Computed values

1. Cs2AgBiCl6 double perovskite (space group Fm-3m, no. 225), (001) in-plane biaxial strain of -2.25%: r²SCAN calculated E_gap 2.0 eV; vs experiment: unstrained Cs2AgBiCl6 (cubic double perovskite, Fm-3m): band gap = 2.77 eV (powder, optical absorption)
2. orthorhombic antiperovskite Ca3SiO (space group Pnma, no. 62), at 4.5 gigapascals: GW (G0W0@HSE06) calculated lowest direct band-gap energy E_dir 0.790 eV; vs experiment: Ca3SiO (Pnma) at ambient pressure: band gap = 0.87 eV (powder, diffuse reflectance)